Relaxed structures from a DFT study of Rh on Ta's site in Ta3N5 (Cmcm)

They can include metastable forms and reference structures, such as a clean host or a free molecule. Learned potentials proposed many of the starting structures, and made any amorphous part.

A periodic cell (N50RhTa29, charge +1, net moment 1 μB), relaxed in DD-RSH-CAM with forces of up to 0.41 eV/Å left:
80
Lattice="0 -10.2616 0 0 0 10.2984 -9.6807 -5.1308 0" pbc="T T T"
Ta -7.744 -11.604 0.597
Ta -3.878 -11.635 0.6
Ta -9.622 -6.463 0.611
Ta -5.76 -6.492 0.595
Ta -1.913 -6.515 0.678
N -1.902 -1.966 0.738
N -9.663 -12.219 0.757
N -5.812 -12.244 0.755
N -7.708 -7.096 0.764
N -3.852 -7.119 0.79
N -9.665 -14.894 1.198
N -3.853 -9.787 1.209
N -7.728 -9.749 1.208
N -5.827 -4.659 1.207
N -1.957 -4.629 1.222
Ta -1.965 -3.073 2.54
N -3.871 -2.442 2.537
Ta -9.655 -13.41 2.639
N -7.742 -12.701 2.577
Ta -3.836 -8.292 2.621
Ta -7.671 -8.241 2.589
N -5.756 -7.607 2.607
N -1.915 -7.55 2.562
N -9.659 -7.454 2.591
Ta -5.834 -3.132 2.555
N -3.789 -9.822 3.946
N -7.711 -9.742 3.946
N -5.73 -4.681 3.919
N -1.87 -4.591 3.884
N -9.634 -14.883 3.962
N -5.803 -12.273 4.338
N -7.701 -7.052 4.385
N -0.006 -6.995 4.356
Ta -9.667 -6.507 4.38
Ta -1.882 -6.379 4.417
N -1.955 -2.036 4.372
Ta -3.901 -11.676 4.511
N -3.77 -7.206 4.478
Ta -5.737 -6.507 4.541
Ta -7.748 -11.643 4.563
Rh -0.063 -8.722 5.73
Ta -3.914 -8.983 5.835
Ta -7.758 -8.845 5.756
Ta -5.816 -3.76 5.752
Ta -1.918 -3.693 5.784
N -7.664 -13.326 5.893
N -5.8 -8.362 5.937
N -9.667 -8.053 5.923
N -3.842 -3.172 5.91
N -1.765 -9.671 6.166
N -1.91 -5.654 6.289
N -4.174 -10.825 6.352
N -7.815 -10.689 6.376
N -0.858 -10.514 6.375
N -5.805 -5.634 6.355
Ta -7.771 -12.27 7.649
N -3.74 -7.831 7.598
N -5.795 -13.002 7.731
Ta -3.921 -12.291 7.712
N -7.727 -7.729 7.73
N -0.037 -7.718 7.707
Ta -5.777 -7.14 7.711
N -1.947 -2.745 7.732
Ta -1.873 -6.965 7.822
Ta -0.032 -1.988 7.831
N -9.625 -5.566 9.044
N -7.709 -10.713 9.076
N -3.817 -10.745 9.069
N -5.75 -5.615 9.076
N -1.883 -5.57 9.111
N -7.746 -13.385 9.499
N -5.744 -8.289 9.487
N -9.661 -8.248 9.488
N -1.918 -8.238 9.572
N -3.874 -3.155 9.556
Ta -9.665 -13.961 9.683
Ta -7.687 -8.878 9.659
Ta -3.816 -8.9 9.695
Ta -5.822 -3.749 9.668
Ta -1.957 -3.7 9.718

A periodic cell (N50RhTa29), relaxed in DD-RSH-CAM with forces of up to 0.18 eV/Å left:
80
Lattice="0 -10.2616 0 0 0 10.2984 -9.6807 -5.1308 0" pbc="T T T"
Ta -7.721 -11.614 0.602
Ta -3.868 -11.631 0.608
Ta -9.677 -6.492 0.638
Ta -5.802 -6.501 0.607
Ta -1.951 -6.486 0.607
N 0 -7.08 0.748
N -5.803 -12.239 0.766
N -7.743 -7.103 0.77
N -3.877 -7.11 0.763
N -1.938 -1.971 0.772
N -7.739 -9.772 1.218
N -3.873 -9.78 1.212
N -5.81 -4.649 1.212
N -1.951 -4.641 1.215
N -0.002 -9.771 1.265
Ta -0.009 -8.191 2.497
N -7.743 -12.694 2.568
Ta -7.759 -8.255 2.566
Ta -3.885 -8.261 2.574
N -5.804 -7.575 2.575
N -1.944 -7.557 2.565
Ta -5.819 -3.127 2.573
Ta -1.947 -3.121 2.573
N -3.881 -2.445 2.578
N -0.002 -2.447 2.575
N -7.749 -9.786 3.94
N -3.857 -9.796 3.93
N -5.819 -4.666 3.93
N -1.927 -4.654 3.939
N -9.68 -14.878 3.991
N -5.824 -12.267 4.397
N -7.737 -7.114 4.387
N -3.862 -7.135 4.4
N -0.002 -7.107 4.356
N -1.947 -1.981 4.386
Ta -7.753 -11.646 4.535
Ta -3.878 -11.649 4.527
Ta -5.798 -6.516 4.526
Ta -1.926 -6.515 4.536
Ta -9.675 -6.599 4.633
Rh -0.003 -8.877 5.578
Ta -7.721 -8.91 5.772
Ta -3.847 -8.91 5.776
Ta -5.832 -3.776 5.775
Ta -1.954 -3.776 5.773
N -7.816 -13.412 5.927
N -9.675 -8.291 5.905
N -5.786 -8.316 5.918
N -1.862 -8.278 5.923
N -3.886 -3.183 5.912
N -3.872 -10.759 6.361
N -7.736 -10.749 6.373
N -9.674 -5.632 6.351
N -5.816 -5.628 6.358
N -1.947 -5.616 6.371
N -5.821 -12.976 7.696
Ta -7.77 -12.283 7.721
Ta -3.867 -12.284 7.721
N -7.738 -7.817 7.72
N -3.853 -7.846 7.7
Ta -5.792 -7.152 7.721
Ta -9.671 -7.068 7.702
Ta -1.886 -7.147 7.725
N -1.934 -2.68 7.714
N -9.677 -12.906 7.813
N -7.742 -10.73 9.083
N -3.875 -10.745 9.075
N -9.678 -5.593 9.107
N -5.797 -5.613 9.073
N -1.927 -5.599 9.081
N -7.733 -13.409 9.549
N -9.679 -8.26 9.54
N -5.803 -8.276 9.528
N -1.941 -8.279 9.548
N -3.872 -3.147 9.526
Ta -7.759 -8.872 9.666
Ta -3.872 -8.889 9.672
Ta -0.001 -8.868 9.657
Ta -5.812 -3.761 9.675
Ta -1.929 -3.745 9.671

A periodic cell (N50RhTa29, charge -1, net moment 1 μB), relaxed in DD-RSH-CAM with forces of up to 0.15 eV/Å left:
80
Lattice="0 -10.2616 0 0 0 10.2984 -9.6807 -5.1308 0" pbc="T T T"
Ta -7.739 -11.63 0.604
Ta -3.866 -11.639 0.611
Ta -9.678 -6.503 0.637
Ta -5.807 -6.512 0.613
Ta -1.932 -6.504 0.606
N -5.806 -12.246 0.762
N -7.746 -7.111 0.767
N -3.875 -7.116 0.761
N 0 -7.105 0.751
N -1.939 -1.98 0.769
N -7.751 -9.787 1.22
N -3.877 -9.788 1.214
N -0.004 -9.781 1.245
N -5.811 -4.657 1.213
N -1.937 -4.656 1.217
N -7.746 -12.691 2.574
Ta -7.773 -8.263 2.576
Ta -3.891 -8.257 2.57
Ta -0.015 -8.241 2.571
N -5.815 -7.581 2.57
N -1.943 -7.561 2.573
Ta -5.819 -3.123 2.574
Ta -1.937 -3.129 2.578
N -0.004 -2.461 2.562
N -3.874 -2.45 2.573
N -7.751 -9.794 3.939
N -3.869 -9.795 3.924
N -0.001 -9.751 3.94
N -5.811 -4.663 3.924
N -1.932 -4.663 3.938
N -5.801 -12.256 4.378
N -7.751 -7.109 4.381
N -3.883 -7.124 4.377
N -0.002 -7.098 4.395
N -1.929 -1.98 4.382
Ta -7.741 -11.664 4.54
Ta -3.858 -11.648 4.528
Ta -5.815 -6.511 4.529
Ta -1.937 -6.53 4.544
Ta -9.673 -6.469 4.609
Rh -0.004 -8.837 5.698
Ta -7.741 -8.906 5.761
Ta -3.859 -8.904 5.76
Ta -5.821 -3.772 5.767
Ta -1.931 -3.771 5.762
N -7.734 -13.42 5.906
N -9.673 -8.304 5.92
N -5.804 -8.297 5.916
N -1.94 -8.286 5.913
N -3.865 -3.165 5.911
N -7.721 -10.752 6.373
N -3.868 -10.755 6.362
N -9.671 -5.623 6.379
N -5.804 -5.624 6.362
N -1.949 -5.619 6.373
N -5.796 -12.975 7.714
Ta -7.745 -12.3 7.693
Ta -3.854 -12.285 7.716
N -7.736 -7.832 7.733
N -3.872 -7.845 7.722
Ta -5.793 -7.154 7.719
Ta -1.901 -7.168 7.698
Ta -9.666 -7.098 7.704
N -1.927 -2.691 7.725
N -9.672 -12.939 7.757
N -7.741 -10.748 9.075
N -3.868 -10.749 9.076
N -9.675 -5.608 9.103
N -5.8 -5.618 9.076
N -1.928 -5.616 9.076
N -7.734 -13.421 9.534
N -9.678 -8.279 9.539
N -5.808 -8.288 9.536
N -1.936 -8.291 9.534
N -3.864 -3.157 9.531
Ta -9.68 -14.017 9.667
Ta -7.757 -8.895 9.667
Ta -3.875 -8.893 9.671
Ta -5.808 -3.764 9.676
Ta -1.927 -3.766 9.671

A periodic cell (N50RhTa29, charge -2), relaxed in DD-RSH-CAM with forces of up to 0.13 eV/Å left:
80
Lattice="0 -10.2616 0 0 0 10.2984 -9.6807 -5.1308 0" pbc="T T T"
Ta -7.746 -11.631 0.604
Ta -3.862 -11.639 0.614
Ta -9.678 -6.498 0.637
Ta -5.812 -6.511 0.618
Ta -1.926 -6.501 0.603
N -0.001 -7.102 0.741
N -5.806 -12.245 0.762
N -7.748 -7.107 0.769
N -3.877 -7.113 0.76
N -1.939 -1.977 0.77
N -7.759 -9.789 1.221
N -3.879 -9.786 1.214
N -0.005 -9.772 1.223
N -5.808 -4.655 1.214
N -1.93 -4.656 1.22
N -7.742 -12.685 2.573
Ta -7.785 -8.262 2.584
Ta -3.895 -8.247 2.567
Ta -0.017 -8.249 2.602
N -5.824 -7.578 2.566
N -1.948 -7.558 2.571
Ta -5.816 -3.115 2.575
Ta -1.928 -3.129 2.586
N -0.006 -2.471 2.551
N -3.866 -2.444 2.572
N -7.741 -9.791 3.943
N -3.882 -9.791 3.918
N -0.004 -9.747 3.888
N -5.801 -4.659 3.92
N -1.947 -4.662 3.941
N -5.786 -12.247 4.363
N -7.763 -7.088 4.378
N -3.899 -7.114 4.36
N -0.003 -7.059 4.395
N -1.918 -1.965 4.384
Ta -3.849 -11.643 4.53
Ta -5.825 -6.506 4.532
Ta -7.739 -11.676 4.554
Ta -1.943 -6.543 4.561
Ta -9.675 -6.389 4.625
Ta -3.879 -8.902 5.749
Rh -0.002 -8.781 5.74
Ta -7.754 -8.9 5.757
Ta -5.803 -3.77 5.761
Ta -1.92 -3.766 5.755
N -7.673 -13.413 5.897
N -9.673 -8.316 5.928
N -5.822 -8.274 5.913
N -2.007 -8.279 5.909
N -3.848 -3.144 5.911
N -3.875 -10.751 6.364
N -7.716 -10.746 6.377
N -9.674 -5.614 6.411
N -5.791 -5.62 6.364
N -1.952 -5.614 6.377
N -5.78 -12.973 7.728
N -9.672 -12.917 7.741
Ta -7.737 -12.309 7.675
Ta -3.849 -12.281 7.716
N -7.736 -7.84 7.742
N -3.893 -7.845 7.737
Ta -5.801 -7.151 7.721
Ta -1.91 -7.182 7.676
Ta -9.668 -7.094 7.694
N -1.928 -2.695 7.733
N -7.732 -10.748 9.074
N -3.866 -10.745 9.079
N -9.674 -5.609 9.105
N -5.806 -5.615 9.078
N -1.941 -5.618 9.072
N -7.732 -13.423 9.525
N -5.814 -8.286 9.545
N -1.939 -8.291 9.524
N -3.86 -3.155 9.539
N 0.001 -3.153 9.548
Ta -7.763 -8.897 9.665
Ta -3.881 -8.887 9.67
Ta 0.001 -8.886 9.666
Ta -5.804 -3.759 9.675
Ta -1.924 -3.773 9.669

A periodic cell (N50RhTa29, charge -4), relaxed in DD-RSH-CAM with forces of up to 0.11 eV/Å left:
80
Lattice="0 -10.2616 0 0 0 10.2984 -9.6807 -5.1308 0" pbc="T T T"
Ta -7.745 -11.627 0.618
Ta -3.864 -11.637 0.633
Ta -5.821 -6.514 0.646
Ta -0.008 -1.367 0.571
Ta -1.92 -6.529 0.659
N -9.67 -12.219 0.755
N -5.801 -12.243 0.769
N -7.768 -7.087 0.78
N -3.891 -7.119 0.759
N -1.936 -1.98 0.782
N -0.15 -9.775 1.106
N -7.766 -9.781 1.222
N -3.908 -9.791 1.234
N -5.798 -4.659 1.236
N -1.934 -4.673 1.236
N -1.965 -7.604 2.548
Ta -9.633 -13.476 2.599
N -7.724 -12.694 2.57
Ta -7.773 -8.287 2.59
Ta -3.881 -8.263 2.574
N -5.823 -7.563 2.562
Ta -1.931 -3.159 2.586
Ta -5.813 -3.129 2.58
N -0.003 -2.543 2.551
N -3.876 -2.445 2.563
N -9.243 -15.097 3.562
N -7.731 -9.815 3.945
N -3.886 -9.783 3.947
N -5.782 -4.652 3.944
N -1.969 -4.693 3.943
N -0.019 -7.144 4.336
N -1.941 -1.971 4.333
N -5.79 -12.24 4.367
N -7.728 -7.138 4.394
N -3.898 -7.122 4.377
Ta -3.85 -11.632 4.537
Ta -9.667 -6.446 4.508
Ta -7.75 -11.726 4.617
Ta -1.923 -6.616 4.622
Ta -5.819 -6.497 4.553
Rh -0.4 -9.054 5.224
Ta -7.76 -8.904 5.733
Ta -1.925 -3.8 5.716
Ta -3.889 -8.879 5.799
Ta -5.809 -3.725 5.788
N -5.817 -8.281 5.933
N -0.001 -3.218 5.887
N -3.85 -3.139 5.917
N -7.636 -13.304 5.962
N -2.052 -8.178 6.046
N -0.282 -0.528 6.29
N -7.755 -10.727 6.397
N -3.88 -10.749 6.376
N -5.839 -5.608 6.377
N -1.903 -5.594 6.402
Ta -0.044 -1.912 7.605
Ta -7.754 -12.291 7.702
Ta -3.844 -12.273 7.731
N -7.766 -7.804 7.73
Ta -5.837 -7.13 7.739
N -1.942 -2.696 7.746
N -5.747 -12.994 7.778
N -3.945 -7.851 7.79
Ta -1.878 -7.145 7.768
N -9.665 -12.711 7.939
N -9.607 -5.6 9.036
N -7.689 -10.725 9.098
N -3.87 -10.738 9.089
N -5.801 -5.608 9.095
N -1.997 -5.602 9.118
N -1.964 -8.3 9.547
N -0.017 -3.145 9.546
Ta -9.676 -13.999 9.628
N -7.713 -13.427 9.553
N -5.848 -8.272 9.574
N -3.852 -3.143 9.572
Ta -7.784 -8.879 9.658
Ta -3.908 -8.871 9.664
Ta -5.796 -3.754 9.679
Ta -1.931 -3.765 9.683

A periodic cell (N50RhTa29, net moment 2 μB), relaxed in DD-RSH-CAM with forces of up to 0.19 eV/Å left:
80
Lattice="0 -10.2616 0 0 0 10.2984 -9.6807 -5.1308 0" pbc="T T T"
Ta -7.728 -11.63 0.597
Ta -3.865 -11.632 0.608
Ta -9.677 -6.494 0.646
Ta -5.807 -6.503 0.61
Ta -1.944 -6.5 0.601
N -5.803 -12.243 0.762
N -7.746 -7.109 0.77
N -3.878 -7.114 0.761
N -0.001 -7.098 0.754
N -1.935 -1.978 0.77
N -7.743 -9.783 1.216
N -3.874 -9.783 1.211
N -5.811 -4.652 1.209
N -1.946 -4.651 1.214
N -0.003 -9.776 1.26
Ta -0.011 -8.207 2.537
N -7.747 -12.698 2.569
Ta -7.752 -8.265 2.567
Ta -3.888 -8.254 2.57
N -5.811 -7.58 2.572
N -1.94 -7.562 2.567
Ta -5.817 -3.122 2.568
Ta -1.953 -3.134 2.567
N -3.873 -2.449 2.572
N -0.002 -2.449 2.57
N -7.748 -9.787 3.944
N -3.872 -9.791 3.925
N -5.805 -4.659 3.923
N -1.93 -4.655 3.942
N -0.004 -9.74 4.014
N -5.808 -12.25 4.376
N -7.748 -7.105 4.373
N -3.877 -7.12 4.377
N -0.003 -7.102 4.381
N -1.934 -1.972 4.375
Ta -7.753 -11.66 4.55
Ta -3.88 -11.641 4.529
Ta -5.798 -6.507 4.53
Ta -1.927 -6.524 4.549
Ta -9.678 -6.581 4.56
Rh -0.007 -8.867 5.699
Ta -7.737 -8.899 5.76
Ta -3.863 -8.903 5.76
Ta -5.821 -3.775 5.763
Ta -1.944 -3.768 5.764
N -7.735 -13.417 5.907
N -5.812 -8.289 5.915
N -1.937 -8.284 5.909
N -9.677 -8.239 5.912
N -3.863 -3.158 5.914
N -9.672 -5.563 6.349
N -3.878 -10.751 6.359
N -7.748 -10.742 6.373
N -5.802 -5.623 6.361
N -1.935 -5.611 6.372
N -5.802 -12.967 7.713
Ta -7.753 -12.297 7.699
Ta -3.862 -12.281 7.719
N -7.751 -7.804 7.726
N -3.87 -7.837 7.713
Ta -1.898 -7.165 7.704
Ta -5.789 -7.15 7.722
N -1.92 -2.674 7.723
N -9.675 -12.926 7.779
Ta -9.666 -7.112 7.76
N -7.739 -10.74 9.078
N -3.87 -10.746 9.075
N -9.677 -5.599 9.107
N -5.799 -5.614 9.077
N -1.929 -5.609 9.078
N -7.735 -13.413 9.538
N -9.677 -8.27 9.537
N -5.81 -8.284 9.528
N -1.941 -8.283 9.537
N -3.864 -3.152 9.527
Ta -7.75 -8.894 9.678
Ta -3.879 -8.892 9.673
Ta -0.002 -8.869 9.666
Ta -5.806 -3.76 9.672
Ta -1.934 -3.763 9.675

A periodic cell (N50RhTa29, charge +4, net moment 2 μB), relaxed in DD-RSH-CAM with forces of up to 0.19 eV/Å left:
80
Lattice="0 -10.2616 0 0 0 10.2984 -9.6807 -5.1308 0" pbc="T T T"
Ta -7.735 -11.63 0.602
Ta -3.886 -11.632 0.597
Ta -9.625 -6.486 0.625
Ta -5.75 -6.482 0.606
Ta -1.93 -6.518 0.677
N -1.912 -1.979 0.738
N -9.665 -12.265 0.77
N -5.815 -12.253 0.753
N -7.699 -7.11 0.753
N -3.843 -7.12 0.778
N -9.66 -14.921 1.215
N -7.662 -9.777 1.202
N -3.83 -9.787 1.208
N -5.834 -4.65 1.203
N -2.002 -4.639 1.224
Ta -7.627 -8.265 2.535
N -9.654 -7.526 2.531
Ta -2.013 -3.092 2.528
Ta -9.647 -13.396 2.595
N -7.758 -12.687 2.583
Ta -3.817 -8.295 2.608
N -5.736 -7.602 2.585
N -1.905 -7.545 2.561
Ta -5.832 -3.125 2.561
N -3.89 -2.446 2.553
N -3.806 -9.799 3.946
N -7.778 -9.75 3.931
N -5.716 -4.662 3.912
N -1.853 -4.577 3.896
N -9.552 -14.918 4.044
Ta -9.628 -6.605 4.249
N -7.688 -7.081 4.338
N -5.825 -12.253 4.37
N -0.027 -7.13 4.41
Ta -1.887 -6.364 4.409
N -1.942 -1.985 4.372
Ta -7.743 -11.599 4.519
Ta -3.898 -11.644 4.522
N -3.77 -7.189 4.488
Ta -5.746 -6.486 4.502
Rh -9.462 -13.979 5.764
Ta -4.091 -8.904 5.807
Ta -7.819 -8.845 5.753
Ta -5.757 -3.777 5.763
Ta -1.917 -3.675 5.793
N -7.68 -13.364 5.895
N -5.881 -8.346 5.908
N -9.671 -7.961 5.903
N -3.834 -3.174 5.902
N -1.808 -9.529 6.237
N -5.806 -5.638 6.33
N -1.882 -5.65 6.28
N -4.079 -10.792 6.356
N -7.853 -10.693 6.352
N -1.06 -10.316 6.535
N -3.748 -7.802 7.547
N -5.814 -12.978 7.698
Ta -3.913 -12.274 7.718
Ta -7.768 -12.222 7.697
N -7.71 -7.773 7.745
N -0.028 -7.739 7.665
Ta -5.775 -7.107 7.745
N -1.942 -2.722 7.731
Ta -1.875 -6.929 7.829
Ta -9.667 -7.215 7.931
N -9.646 -5.599 9.02
N -7.712 -10.725 9.073
N -3.82 -10.746 9.074
N -5.762 -5.613 9.071
N -1.877 -5.563 9.119
N -7.758 -13.389 9.497
N -9.65 -8.306 9.527
N -5.722 -8.288 9.486
N -1.909 -8.242 9.54
N -3.893 -3.155 9.54
Ta -9.669 -13.975 9.695
Ta -7.639 -8.889 9.667
Ta -3.804 -8.904 9.706
Ta -5.834 -3.744 9.67
Ta -1.996 -3.701 9.732

A periodic cell (N50RhTa29, charge +1, net moment 3 μB), relaxed in DD-RSH-CAM with forces of up to 0.15 eV/Å left:
80
Lattice="0 -10.2616 0 0 0 10.2984 -9.6807 -5.1308 0" pbc="T T T"
Ta -7.72 -11.639 0.597
Ta -3.864 -11.632 0.607
Ta -9.678 -6.485 0.624
Ta -5.811 -6.502 0.609
Ta -1.953 -6.508 0.6
N -5.803 -12.247 0.765
N -7.758 -7.114 0.776
N -3.878 -7.115 0.763
N -0.001 -7.117 0.75
N -1.925 -1.979 0.779
N -7.727 -9.789 1.222
N -3.855 -9.788 1.211
N -0.002 -9.781 1.24
N -5.827 -4.658 1.21
N -1.957 -4.657 1.22
Ta -0.011 -8.213 2.535
N -7.751 -12.699 2.572
Ta -7.695 -8.279 2.566
Ta -3.87 -8.264 2.572
N -5.801 -7.6 2.566
N -1.935 -7.563 2.57
Ta -5.834 -3.135 2.573
Ta -2.004 -3.147 2.567
N -3.884 -2.471 2.569
N -0.001 -2.404 2.608
N -7.756 -9.777 3.949
N -3.882 -9.791 3.93
N -5.803 -4.66 3.931
N -1.921 -4.645 3.947
N 0 -9.761 4.012
N -5.814 -12.25 4.375
N -7.729 -7.09 4.365
N -3.87 -7.12 4.374
N -0.002 -7.111 4.377
Ta -9.677 -6.612 4.38
N -1.952 -1.955 4.368
Ta -7.753 -11.655 4.547
Ta -3.889 -11.641 4.534
Ta -5.786 -6.507 4.537
Ta -1.922 -6.52 4.548
Rh -0.004 -8.874 5.713
Ta -7.738 -8.881 5.763
Ta -3.87 -8.911 5.76
Ta -5.814 -3.781 5.769
Ta -1.94 -3.749 5.763
N -7.732 -13.417 5.907
N -5.817 -8.289 5.917
N -1.947 -8.282 5.91
N -9.675 -8.131 5.889
N -3.858 -3.161 5.913
N -3.878 -10.754 6.365
N -7.77 -10.731 6.373
N -5.798 -5.624 6.366
N -1.911 -5.598 6.373
N -9.678 -5.421 6.484
N -5.799 -12.967 7.715
Ta -7.749 -12.285 7.689
Ta -3.868 -12.284 7.722
N -7.745 -7.833 7.739
N -3.874 -7.833 7.719
Ta -5.787 -7.155 7.725
Ta -1.907 -7.154 7.689
N -1.928 -2.694 7.731
N -9.674 -12.923 7.751
Ta -9.67 -7.182 7.826
N -3.862 -10.751 9.079
N -7.725 -10.743 9.081
N -9.675 -5.607 9.07
N -5.811 -5.62 9.08
N -1.948 -5.611 9.08
N -7.741 -13.409 9.529
N -9.679 -8.286 9.527
N -5.802 -8.294 9.537
N -1.933 -8.279 9.526
N -3.872 -3.161 9.535
Ta -7.719 -8.905 9.678
Ta -3.867 -8.894 9.671
Ta -0.001 -8.853 9.662
Ta -5.816 -3.764 9.67
Ta -1.964 -3.776 9.679
